Calculated properties

r2SCAN meta-GGA run on HfV2MoO10 [Pmn21], Ga(Hf), 1 in every 4 substituted finished: calculated HOMO-LUMO gap = 0.368 eV
HSE06 hybrid DFT run on Ag3PS4 [Pmn21], Si(S) (site 2 of 3), 1 in every 16 substituted (remark: doubtful) finished: calculated max. energy gap near EF = 0.632 eV; vs experimental value: undoped Ag3PS4 (Pmn21): band gap = 2.43 eV (powder, diffuse reflectance)
rVV10 run on In3GaTeSe3 [Pmn21], neutral Ga-on-Se antisite (site 3 of 3), 32-atom cell, from the pure elements finished: E_form = 2.4 eV
r2SCAN meta-GGA run on Cd4HgZn3Se8 [P3m1], neutral Hg-on-Zn antisite (site 2 of 3), 48-atom cell finished: avg. 1NN radial relaxation around the defect (+ outward, − inward) = 0.174 angstrom, largest displacement magnitude among host-lattice atoms = 0.180 angstrom
DFT (PBEsol) run on MgYScAl(110) surface [F-43m], film 5.0 angstroms in thickness finished: density of states within about 0.2 eV of the Fermi energy = 1.644 states/eV per atom
PET-OMAD-S (machine-learned potential) run on ScZr4Se8 [R-3m], neutral Zr(Se) (4-fold site), 26-atom simulation cell, with respect to the elemental phases finished: E_form = 3.4 eV
DFT (PBEsol) run on Pd2Se3 [R-3c], neutral Pd(Se), supercell size: 30 atoms finished: avg. 1NN radial relaxation around the defect (+ outward, − inward) = 0.012 angstrom, largest displacement magnitude among host-lattice atoms = 0.294 angstrom
PBEsol+DMFT run on zinc-blende CdS [F-43m], Ti substituting for Cd, 1 in 16 finished: long-time d-shell moment in the paramagnet (maximum over sites) = 1.928 μ_B, largest instantaneous d-electron local moment = 2.121 μ_B
r2SCAN meta-GGA run on Mg3S2Se [Immm], (100) surface, 7.4 Å film finished: electron affinity χ = 3.2 eV
MVS run on NaMgCuF6 [P312] finished: maximum atom-resolved spin moment = 1.168 μ_B
DFT-LDA run on PdTl2F6 [P-3m1], (10-10) surface, 10.2 Å film finished: IP = 6.7 eV
DD-RSH-CAM run on CdNbVO6 [Amm2] finished: calculated energy gap = 6.2 eV